| crystal | space group | system | experiment | theory | remark | formation energy [eV per atom] |
|---|---|---|---|---|---|---|
| AuPtAg | C2/c | - | - | GGA-PBEsol | - | 0.0 |
| LuInScAlO6 | R3 | - | - | LDA | doubtful: it includes the strain energy of another functional's geometry | -3.2 |
| Tl2PbSnTe4 | C2/m | - | - | LDA | doubtful: it includes the strain energy of another functional's geometry | -0.2 |
| SnZrGeSiO8 | P-1 | - | - | GGA-PBE | - | -2.1 |
| NiB | Cmcm | - | formation enthalpy -46.4 kJ/mol (orthorhombic, 298 K) | GGA-PBE | doubtful: it includes the strain energy of another functional's geometry | -0.2 |
| NaHg | Cmcm | - | formation enthalpy -47.3 kJ/mol (powder, 291 K, calorimetry) | r²SCAN | doubtful: it includes the strain energy of another functional's geometry | -0.3 |
| Sn2BiNaO6 | R3 | - | - | GGA-PBE | doubtful: it includes the strain energy of another functional's geometry | -1.4 |
| W2HfGeO8 | Immm | - | - | TPSS | doubtful: it includes the strain energy of another functional's geometry | -2.1 |
| VNbO5 | Pmn2_1 | - | - | r²SCAN | doubtful: it includes the strain energy of another functional's geometry | -2.6 |
| PbNb6Si | Pm-3 | - | - | GGA-PBE | - | -0.1 |
| HfCl4 | P2/c | - | formation enthalpy -236.66 kcal/mol, or -2.0525 eV/atom (298 K, chlorination calorimetry) | PBE+D3(BJ) | - | -2.0 |
| AgSb2AlSe5 | P3m1 | ultrathin sheet, 1-layer-thick film | - | PET-OMAD-S (machine-learned potential) | doubtful: it includes the strain energy of another functional's geometry | -0.3 |